DFT results

1. Sr5Te2S3 (#164): r²SCAN+rVV10 calculated density 4.23 g/cm3, energy above the lowest-energy combination of other phases 56 meV/atom, cohesive energy of the solid 4.65 eV atom⁻¹
2. lithium magnesium phosphate (#146): hybrid DFT (HSE06) V/N 11.8 Å³ per atom; vs observed: LiMgPO4 (Pnma): volume = 10.05 Å³/atom (diffraction)
3. CoYbGe2 (110) (#63), non-spin-polarized: DFT (r2SCAN) surface formation energy 1.19 J/m2
4. Ti4InS8 (0001) (#166): DFT (r2SCAN) vacuum work function 4.58 eV
5. Be8Ge8BiP15 (1-14) (#1): DFT (r2SCAN) (remark: may be polar) surface formation energy 1.15 J/m2
6. ScTe2 (#12): rev-vdW-DF2 formation enthalpy -0.94 eV atom⁻¹
7. IrHfAgS4 (#74): DD-r²SCANH with spin-orbit coupling energy by which the lowest direct gap exceeds the band gap with the DD-r2SCANH functional 0.00 eV
8. LaNiSi (P213), (201) surface, no spin: DFT (r2SCAN) vacuum work function 3.33 eV
9. K2WMo2O10 (P212121): r²SCAN+U+rVV10 calculated density 4.69 g/cm3, energy above the lowest-energy combination of other phases 20 meV/atom
10. Mn16BeSr7F48 (#157): hybrid DFT (HSE06) (remark: the magnetic order is undecided) largest atomic magnetic moment 4.29 μ_B, magnetic polarization J 0.00 T, min(E_non-FM) − EFM -2 meV per magnetic atom
11. PbScIn9HfB12O36 (10-11) (#143): DFT (r2SCAN) surface formation energy 1.47 J/m2
12. Be16Mg7N15 (#12): DFT (r2SCAN) compression modulus 191 GPa
13. Re3HfN6 (#193): DFT (r2SCAN) shear modulus 143 GPa, Young's modulus E 359 GPa
14. Ti23RhO48 (001) (#8), on: anion: r²SCAN+U H adsorption energy at an anion site -1.65 eV
15. AlRu6Ti3Si2 (#70), neutral Ti vacancy defect, Ti-rich growth conditions: DFT (r2SCAN) defect formation energy 4.78 eV
16. Cd2MgLi3Te3Br3 (#31): DFT (r2SCAN) total magnetic moment per atom 0.00 μB/atom
17. SnNiTh (#216): r²SCANh total magnetic moment per atom 0.00 μB/atom
18. Mn10Zn2C5 (C2/m), (203) surface: DFT (r2SCAN) surface formation energy 1.56 J/m2
19. AlInN2 (#26), neutral N vacancy defect, N-rich growth conditions: DFT (r2SCAN) defect formation energy 2.76 eV
20. Hf14Li7N18 (001) (#12), slab: large: DFT (r2SCAN) CO adsorption energy (r2SCAN) -0.39 eV
21. ZrLu2CaTe6 (#12): r²SCAN+rVV10 calculated density 6.22 g/cm3, energy above the lowest-energy combination of other phases 24 meV/atom, cohesive energy of the solid 4.69 eV atom⁻¹
22. CoCs2Te3O12 (#166), neutral O vacancy defect, O-rich growth conditions: r²SCAN+U defect formation energy 1.20 eV
23. AlIn7P8 (#216): the study of doping limits (r²SCAN+rVV10, against HSE06's band edges) n-type Fermi-level pinning position below the conduction band edge -0.54 eV, p-type pinning energy relative to the VBM -0.21 eV, minimum of the electron and hole doping limits -0.54 eV
24. IrCo2Ge3As3 (#7): DFT (r2SCAN) (remark: the magnetic order is undecided) total magnetic moment per atom 0.00 μB/atom